| Compound | Symmetry | Case | Functional | Remark | Electron work function [eV] | observed |
|---|---|---|---|---|---|---|
| Ag₂Li(0001) | P-3m1 | slab thickness = 6.9 Å | r²SCAN | - | 4.12 | - |
| PdNiGe2 | Pmn21 | (010) surface, 16.7 Å film | GGA-PBEsol | - | 4.67 | - |
| WTi(100) | P2₁/m | slab thickness = 5.5 Å | GGA-PBE | - | 3.51 | - |
| PtSb₂(11-20) | P-3m1 | slab thickness = 7.9 Å | GGA-PBEsol | - | 4.65 | - |
| MoRu | P-6m2 | (11-20) surface, 9.7 Å film | GGA-PBE | - | 4.25 | - |
| beta-Sn(110) | - | slab thickness = 8.4 Å | GGA-PBE | - | 4.33 | Sn (I41/amd): work function = 4.42 eV |
| MoReS2Te2 | Cm | sheet, 2 layers | GGA-PBE | doubtful | 3.81 | - |
| MnP-type ZrTe | Pnma | (001) surface, 3.5 Å film | DFT-LDA | - | 4.04 | - |
| HfTi2N3 | Immm | (001) surface, 4.6 Å film | GGA-PBE | - | 3.43 | - |
| MoWC(001) | P2₁/c | slab thickness = 12.1 Å | GGA-PBEsol | - | 4.29 | - |
| anatase-type SnO2 | I41/amd | (001) surface, 10.4 Å film | GGA-PBEsol | doubtful: the k-mesh, or the interpolation on it, may be too coarse | 6.03 | SnO2 (rutile, P42/mnm): work function = 4.9 eV (nominal, varies with doping and surface) |
| Pt₂GeSi(010) | P2₁/m | slab thickness = 5.5 Å | GGA-PBEsol | - | 4.71 | - |
| B2 AlRu(110) | - | slab thickness = 4.2 Å | GGA-PBE | - | 4.70 | - |
| HfSSe | - | I substituting for S in a sheet, 14.3% I | GGA-PBE | doubtful | 4.72 | - |
| hcp Ag(10-10) | - | slab thickness = 7.5 Å | r²SCAN | - | 4.40 | Ag (Fm-3m): work function = 4.26 eV (flagged relatively uncertain, photoemission) |
| WTiGe₂Si₂(110) | F222 | slab thickness = 8.2 Å | r²SCAN+D3(BJ)-ATM | - | 4.24 | - |